Calculated properties

With PET-OMAD-S (machine-learned potential), we obtain for CsCl-type RbBr (space group Pm-3m) a cell volume per atom of 33.8 A^3/atom. Experimentally, RbBr (Fm-3m) has a volume of 40.65 Å³/atom (diffraction).
Calculations on YNiSb (space group F-43m) (+1.5% uniaxial strain along [001]) with PBEsol yield a cell volume per atom of 20.7 A^3/atom. In the lab, unstrained YNiSb (F-43m) shows a volume of 20.96 Å³/atom (diffraction).